Computed values

Within MACE-MPA-0 (machine-learned potential), Fe3Pd [C2/m] is found to have a bulk modulus of 132 GPa. O8Si3Sn [C2] was studied in SevenNet-0 (machine-learned potential), where its bulk modulus equals 12 GPa. Within DFT-r2SCAN, cubic perovskite O3PbSn is found to have a bulk modulus of 177 GPa. TaMo [Cmmm] was studied in DFT-r2SCAN, where its bulk modulus equals 235 GPa. In the lab, CdS (wurtzite, P63mc) shows a bulk modulus of 62 GPa (298 K). hawleyite (CdS) was studied in DFT (LDA), where its bulk modulus equals 78 GPa. InN2Sc [P-3m1] was studied in DFT-PBE, where its bulk modulus equals 179 GPa. Within PET-OMat-S (machine-learned potential), ZrPtGe2 [Pmc21] is found to have a bulk modulus of 118 GPa. Ag3Ni3Sn2 [Amm2] was studied in MACE-MPA-0 (machine-learned potential), where its bulk modulus equals 99 GPa. Within DFT-PBEsol, N2NbTa [Pmma] is found to have a bulk modulus of 353 GPa. Experiment gives Sn (Fd-3m) a bulk modulus of 43 GPa (diamond cubic (alpha)). Within DFT-PBE, alpha-Sn is found to have a bulk modulus of 36 GPa. Within DFT-PBEsol, In2LiPd [Fm-3m] is found to have a bulk modulus of 82 GPa. Y3InP4 [Pm-3m] was studied in DFT-PBEsol, where its bulk modulus equals 86 GPa. cubic CdCl3Cs [Pm-3m] was studied in PET-OMat-S (machine-learned potential), where its bulk modulus equals 29 GPa. YP [Fm-3m] was studied in DFT-PBE, where its bulk modulus equals 86 GPa. Ga2InO6Y [P-3m1] was studied in SevenNet-0+D3(BJ) (machine-learned potential), where its bulk modulus equals 165 GPa. Cd3ZnS4 [P-43m] was studied in DFT-r2SCAN, where its bulk modulus equals 65 GPa. Within EAM (force field), Co5Pd2Pt [P3m1] is found to have a bulk modulus of 201 GPa. Within PET-OMAD-S (machine-learned potential), N4Ti3W [P-3m1] is found to have a bulk modulus of 284 GPa. In the lab, CdTe (cubic ZnS type, F-43m) shows a bulk modulus of 42 GPa (mean cation polyhedral modulus, equals crystal's by symmetry). wurtzite CdTe [P63mc] was studied in DFT-r2SCAN, where its bulk modulus equals 40 GPa. AsIn3P2 [I-4m2] was studied in rev-vdW-DF2, where its bulk modulus equals 56 GPa. CoCuAl2 [P4/mmm] was studied in PET-OMat-S (machine-learned potential), where its bulk modulus equals 140 GPa. Fe2Ni5Pt [P4/mmm] was studied in PET-OMat-S (machine-learned potential), where its bulk modulus equals 124 GPa. Within PBE+D3(BJ), CrMoO6 [Pm] is found to have a bulk modulus of 22 GPa. Ba3Bi2O6 [I4/mmm] was studied in DFT-PBEsol, where its bulk modulus equals 78 GPa.